monoclinic Ga4Al2PAs5 (space group Cm) by PW91 → cell volume per atom 23.3 Å³ per atom
monoclinic Ti2TaNbN4 (space group P2/m), at 8 GPa by vdW-DF-cx → cell volume per atom 9.8 Å³ per atom
orthorhombic CaMgNH (space group Imma) by DFT (r2SCAN) → cell volume per atom 13.5 Å³ per atom
Sn2SiGe3 (space group P3m1) by DFT (PBEsol) → cell volume per atom 26.1 Å³ per atom
cubic tungsten trisulphide (WS3) (space group Pm-3m) by DFT (PBE) → cell volume per atom 25.7 Å³ per atom
rock-salt TiB (space group Fm-3m) by MACE-MPA-0 (machine-learned potential) → cell volume per atom 11.4 Å³ per atom; vs experiment: TiB (Pnma): volume = 10.67 Å³/atom (diffraction)
rhombohedral Li3Fe3NiO8 (space group R-3m) by DFT (r2SCAN) → cell volume per atom 9.4 Å³ per atom
Hg-1223 (HgBa2Ca2Cu3O8), +1.6% uniaxial strain along [100] by MACE-MPA-0 (machine-learned potential) → cell volume per atom 15.6 Å³ per atom
CuGaSe2 (space group P3m1) by DFT (PBE) → cell volume per atom 23.0 Å³ per atom; vs experiment: CuGaSe2 (I-42d): volume = 21.76 Å³/atom (293 K, diffraction)
Ni2GeSi (space group P21), +1.2% biaxial strain in the (001) plane by DFT (PBEsol) → cell volume per atom 12.0 Å³ per atom
monoclinic CuFeSe2O8 (space group C2/m) by PBE+U → cell volume per atom 13.1 Å³ per atom
monoclinic Bi2As4SeTe8 (space group Cm) by r2SCAN+D3(BJ) → cell volume per atom 29.8 Å³ per atom
orthorhombic WMoIrPt (space group Pmm2), +1% uniaxial strain along [001] by SCAN → cell volume per atom 14.6 Å³ per atom
monoclinic Ta2Nb4C3 (space group C2/m), C2/m order with 50% unlike pairs by MACE-MPA-0 (machine-learned potential) → cell volume per atom 14.0 Å³ per atom
TiO2 (space group P3221) by DFT (PBE) → cell volume per atom 20.2 Å³ per atom; vs experiment: TiO2 (P42/mnm): volume = 10.38 Å³/atom (diffraction)
tetragonal NiRu (space group P4/mmm) by DFT (r2SCAN) → cell volume per atom 12.1 Å³ per atom